Simulation summary

lead(II) oxide (PbO) (P6₃/mmc, #194) by PBEsol -> atomic volume 17.5 Å^3/atom; vs measured: PbO (P4/nmm): volume 19.88 Å³/atom (300 K, diffraction)
Zr2PS2 (C2/m) by rVV10 -> atomic volume 21.3 Å^3/atom
Ba3HgN2O (P4/mmm) by SevenNet-0 (machine-learned potential) -> atomic volume 24.5 Å^3/atom
Ir2 Pd1 Ti3 (P4/mmm, #123) by PBEsol -> atomic volume 14.8 Å^3/atom
Al2 Cu1 Pt2 Ru1 (P4̄m2, #115) by r2SCAN+SOC -> atomic volume 16.6 Å^3/atom
ordered Zn₂Sn₀.₅Ge₀.₅O₄ (C2/m, #12) by N12 -> atomic volume 11.0 Å^3/atom
Mg1 N1 O1 Y1 (Pmc2₁, #26) by PBEsol -> atomic volume 14.2 Å^3/atom
As2 Cd1 In1 (P2/m, #10) by HSE03 -> atomic volume 24.6 Å^3/atom
ferroelectric lithium niobate, +1% equibiaxial strain in (0001) by PET-OMat-S+D3(BJ) (machine-learned potential) -> atomic volume 10.9 Å^3/atom; vs measured: unstrained LiNbO3 (R3c): volume 10.62 Å³/atom (293 K, diffraction)
Bi1 O1 P1 Sr4 (I4mm, #107) by r2SCAN+D3(BJ)-ATM -> atomic volume 29.0 Å^3/atom
Ca3 Cd2 (P3̄m1, #164) by r2SCAN -> atomic volume 32.6 Å^3/atom
Ni1 Pt1 (R3̄m, #166), -0.5% equibiaxial strain in (112̄0) by PBEsol -> atomic volume 12.9 Å^3/atom
RuZn2Al6 (P-62m) by PET-OMat-S (machine-learned potential) -> atomic volume 15.6 Å^3/atom
Cu3Au-type NbIr₃, under uniaxial strain of +3% in the [110] direction by PBEsol -> atomic volume 14.9 Å^3/atom; vs measured: unstrained NbIr3 (Pm-3m): volume 14.72 Å³/atom (diffraction)
Ga1 Si1 Ta1 Zn1 (I4̄m2, #119) by r2SCAN -> atomic volume 14.9 Å^3/atom
Ga2 N5 Sc2 Y1 (R3̄m, #166) by PET-OMAD-S (machine-learned potential) -> atomic volume 11.0 Å^3/atom